Computed values

At the r²SCAN level, tetragonal La3Th2Ti2N8 (space group I4mm, tetragonal) shows an atomic volume of 15.4 Å³/atom.
At the r²SCAN level, tetragonal Ba4NiFeMo2O12 (space group P4/mmm, tetragonal) shows a largest local moment of 3.74 μ_B, a μ_0M_s of 0.09 T, an absolute value of the spin polarization at EF of 100 % and an energy of the lowest non-ferromagnetic order relative to the ferromagnetic state of -10 meV per magnetic atom.
According to r²SCAN, Rh2WO6 (space group I4/m) has a modulus of rigidity (G) of 35 GPa and a Young's modulus of elasticity of 96 GPa.
According to r²SCAN, the point defect He_i in orthorhombic Ta4GaC2 (space group Cmcm, orthorhombic) has an Eb of one added He atom of -4.16 eV, an excess volume of the cell with one added He atom over the pristine cell of 7.7 Å^3 and a change in total magnetic moment of the cell on adding one He atom of 0.00 μ_B.
At the r²SCAN level, cubic HfGe8Si7 (space group F-43m, cubic) shows a heat of formation of 0.14 eV per atom.
At the HSE level, Cs3Al2H3F6 (space group P63/m) shows a calculated direct band gap of 4.82 eV.
According to r2SCAN+rVV10, the (110) face of triclinic ZrBr2 (space group P-1, triclinic) has a surface energy γ of 0.22 J m-2.
According to r²SCAN, monoclinic NaTiS4 (space group C2/c, monoclinic) has a calculated direct band gap of 0.74 eV.
At the r²SCAN level, orthorhombic Hf11Au6N6 (space group Pmmn, orthorhombic) shows an atomic volume of 15.3 Å³/atom.
According to r²SCAN, tetragonal LiInSe2 (space group I4_1/amd, tetragonal) has a calculated density of 5.27 g/cm3, an E_compound − E_competing phases of 103 meV atom⁻¹ and an E_coh per atom of 3.21 eV per atom. Experiment gives LiInSe2 (orthorhombic, Pna21) a density of 4.47 g/cm³.
According to the study of a defect (r2SCAN+rVV10, against HSE06's band edges), the point defect O_N in tetragonal ZnIn2SnN4 (space group I-4, tetragonal) has an E_form (mid-gap Fermi level, growth conditions favoring the defect) of -0.66 eV.
According to PBEsol ΔSCF, scaled to measurement, monoclinic Cs2LuYSi2S8 (space group C2, monoclinic) has a predicted lowest Ce³⁺ 4f → 5d excitation energy of 2.85 eV.
According to r²SCAN, KZnZrF7 (space group Cmcm) has a calculated density of 3.88 g/cm3, an E_compound − E_competing phases of 18 meV atom⁻¹ and an E_coh per atom of 4.87 eV per atom.
According to r²SCAN, monoclinic Zr9C6As4 (space group C2/m, monoclinic) has an atomic volume of 16.2 Å³/atom.
At the r²SCAN level, orthorhombic GeB2O4 (space group Pbcn, orthorhombic) shows a heat of formation of -2.10 eV per atom.
At the r²SCAN level, orthorhombic ordered In0.25Al0.75P (space group Pmc2_1, orthorhombic) shows a bulk modulus B0 of 85 GPa.
According to r2SCAN+rVV10, tetragonal Zr3Ru4Bi (space group P4/mmm, tetragonal) has a magnetic moment per atom of 0.00 Bohr magnetons per atom.
At the r²SCAN level, hexagonal Ti5Sn4 (space group P6_3/mcm, hexagonal) shows an atomic volume of 19.0 Å³/atom.
At the r2SCAN+rVV10 level, AgAl5Te2Se6 (space group C2) shows a bulk modulus B0 of 42 GPa.
At the r²SCAN level, tetragonal Hf2MnPb2 (space group I4/mmm, tetragonal) shows a heat of formation of 0.03 eV per atom.
At the r²SCAN level, triclinic Sr16UTa6TcO24N8 (space group P1, triclinic) shows a largest local moment of 1.55 μ_B and an energy of the lowest non-ferromagnetic order relative to the ferromagnetic state of -34 meV per magnetic atom.
At the r2SCAN+rVV10 level, monoclinic ordered K0.5Li0.5YGeS3 (space group P2_1/m, monoclinic) shows a heat of formation of -1.48 eV per atom.
At the r²SCAN level, the (011) face of orthorhombic Sc5HfTaN8 (space group Immm, orthorhombic) shows a surface energy γ of 2.35 J m-2.
At the the study of a defect (r2SCAN+rVV10, against HSE06's band edges) level, the point defect H_i in orthorhombic ordered LiTa0.5Nb0.5O2 (space group Amm2, orthorhombic) shows a H⁺ interstitial formation energy at the valence band edge of 1.50 eV and an E_form (mid-gap Fermi level, growth conditions favoring the defect) of 2.74 eV.
At the HSE level, 3R-ZrCl2 shows a calculated bandgap energy of 1.39 eV.
At the DFT-LDA level, orthorhombic SrCa2Cu2ZnSi3 (space group Cmcm, orthorhombic) shows a heat of formation of -0.44 eV per atom.
According to r²SCAN, the (110) face of orthorhombic Nb3B4 (space group Immm, orthorhombic) has a surface energy γ of 2.92 J m-2.
According to HSE, rhombohedral HgZn6O7 (space group R3, rhombohedral) has a heat of formation of -1.32 eV per atom.
According to revTPSS, cubic ScRu8Si7 (space group Pm-3m, cubic) has a magnetic moment per atom of 0.00 Bohr magnetons per atom.
At the r2SCAN+rVV10 level, trigonal Na2Ba4C12H7 (space group P-3m1, trigonal) shows a calculated density of 3.46 g/cm3, an E_compound − E_competing phases of 18 meV atom⁻¹, an E_coh per atom of 5.10 eV per atom and a DOS at the Fermi level of 0.18 per eV per atom.
According to r2SCAN+rVV10, monoclinic NaSiSe2 (space group P2/c, monoclinic) has a magnetic moment per atom of 0.00 Bohr magnetons per atom.
According to OFR2, orthorhombic NiP2 (space group Pnnm, orthorhombic) has an atomic volume of 13.7 Å³/atom. As measured, NiP2 (C2/c) has a volume of 14.50 Å³/atom (diffraction).